Compound, Symmetry, System, Theory, Remark, Result, expt.
Co-Ir compound Co₃Ir, "P4/mmm, No. 123", at the lattice parameters of Co₃Cu, PBEsol, -, N(E) within ~0.2 eV of E_F 1.316 states/eV per atom; ⟨v_F⟩ 3.059 10⁵ m/s; spin polarization P close to the Fermi level -17.04 %; largest local spin magnetic moment μ_spin 1.559 μ_B; intraband plasma frequency ω_p (isotropic average) 6.705 eV; basal-plane Drude plasma energy ħω_p 7.019 eV, -
SnPtTe₄ (tin platinum telluride), "P3m1, No. 156", -, PBE+D3(BJ), -, minimum optical phonon frequency ω_min at the Γ point (imaginary modes negative) 30.97 1/cm, -
magnesium plumbide, "Fm3̄m, No. 225", +0.75% equibiaxial strain in (001), PBE, -, elastic strain energy 0.605 meV atom⁻¹; average in-plane stress (tensile positive) 0.439 GPa, -
TaMoC₂ (tantalum molybdenum carbide), "P4/mmm, No. 123", +1% [110] uniaxial strain, PET-MAD-S 1.6 (machine-learned potential), -, elastic strain energy 1.740 meV atom⁻¹; uniaxial normal stress (compression negative) 5.294 GPa, -
K₂PtC₂ (potassium platinum carbide), "P3̄m1, No. 164", +3% equibiaxial strain in (112̄0), PBEsol, doubtful, elastic strain energy 22.13 meV atom⁻¹, -
Ni-Fe compound Ni₃Fe, "R3̄m, No. 166", -1.5% equibiaxial strain in (0001), PBEsol, -, length of lattice vector a 2.421 angstrom; c-axis lattice parameter 24.38 angstrom; mass per unit volume 9.337 g cm⁻³; average nearest-neighbor distance 2.421 angstrom; shortest Fe nearest-neighbour distance 2.421 angstrom; first-shell Fe bond distance (max.) 2.464 angstrom, -
SnSiGe₂, "R3̄m, No. 166", +0.75% equibiaxial strain in (0001), PBE, -, (0001) out-of-plane strain -0.407 %, -
K2TaCl6, Fm-3m, -, PBEsol, doubtful: it includes the strain energy of another functional's geometry, formation energy -1.7 eV atom⁻¹, "formation enthalpy = -1684 kJ/mol (powder, 298.15 K, National Bureau of Standards evaluation of thermochemical measurements)"